When ZrS<sub>3</sub> (space group P2<sub>1</sub>/m) (under uniaxial strain of +1.5% in the [100] direction) is calculated with HSE06+D3(BJ), the V/N is 20 Å³ per atom.
When In5N4P (space group R3m) (at 10 GPa) is calculated with DFT-r2SCAN, the V/N is 16 Å³ per atom.
When AlPt<sub>3</sub> (space group R-3m) is calculated with DFT-r2SCAN, the V/N is 15 Å³ per atom.
When ilmenite-type ZnSiO<sub>3</sub> (space group R-3) (under uniaxial strain of -2.25% in the [1-100] direction) is calculated with DFT-PBEsol, the V/N is 9 Å³ per atom. When unstrained ZnSiO3 (C2/c) is measured, the volume is 11.05 Å³/atom (diffraction).
When AlSiTe (space group C2/m) is calculated with rVV10, the V/N is 28 Å³ per atom.
When Sn<sub>5</sub>Te (space group C2/m) is calculated with SOGGA, the V/N is 26 Å³ per atom.
When antiperovskite SnSr<sub>3</sub>O (space group Pm-3m) is calculated with r2SCAN+SOC, the V/N is 27 Å³ per atom.
When Pd<sub>3</sub>Pt (space group I4/mmm) is calculated with SCAN, the V/N is 15 Å³ per atom.
When Cu2ZrAs2 (space group P-3m1) is calculated with DFT-r2SCAN, the V/N is 17 Å³ per atom.
We ran HSE12s on HgAg<sub>2</sub>GeS<sub>3</sub>Se (space group Cm) and found that its V/N is 24 Å³ per atom.
When Al<sub>3</sub>Ru (space group Pm-3n) is calculated with DFT (LDA), the V/N is 14 Å³ per atom.
When Al<sub>3</sub>Ga<sub>4</sub>N<sub>3</sub>Sb<sub>4</sub> (space group R3m) is calculated with PET-OMAD-S (machine-learned potential), the V/N is 20 Å³ per atom.
We ran revTPSS on ordered Sr<sub>0.5</sub>Ca<sub>0.5</sub>O (space group P4/nmm) (4/4 SL) and found that its V/N is 16 Å³ per atom.
We ran DFT-r2SCAN on ScInN2 (space group P2/m) and found that its V/N is 12 Å³ per atom.
We ran HSEsol+SOC on AlCo<sub>2</sub>Ge<sub>2</sub> (space group P-3m1) (-1% biaxial strain parallel to (0001)) and found that its V/N is 13 Å³ per atom.
When TaScN<sub>2</sub> (space group P6<sub>3</sub>/mmc) is calculated with DFT-PBEsol, the V/N is 11 Å³ per atom.
When ordered Cd<sub>0.5</sub>Zn<sub>0.5</sub>O (space group P-4m2) is calculated with DFT (LDA), the V/N is 13 Å³ per atom.
When rhombohedral BiAlO3 (space group R3c) is calculated with WC, the V/N is 11 Å³ per atom.
We ran DFT-PBEsol on Mg4Zn4S5Se3 (space group R3m) and found that its V/N is 22 Å³ per atom.
We ran MACE-MPA-0 (machine-learned potential) on wolframite-type MoZnO<sub>4</sub> and found that its V/N is 12 Å³ per atom. When MoZnO4 (P-1) is measured, the volume is 14.27 Å³/atom (diffraction).
When CsCdAs (space group P4/nmm) is calculated with DFT-r2SCAN, the V/N is 32 Å³ per atom.
We ran DFT-PBEsol on BiCaSe<sub>3</sub> (space group C2/m) and found that its V/N is 30 Å³ per atom.
When Al<sub>2</sub>MgGeN<sub>4</sub> (space group I-42m) is calculated with SevenNet-0 (machine-learned potential), the V/N is 11 Å³ per atom.
When ordered Ba<sub>2</sub>Sb<sub>0.75</sub>P<sub>0.25</sub> (space group Amm2) is calculated with DFT-PBEsol, the V/N is 39 Å³ per atom.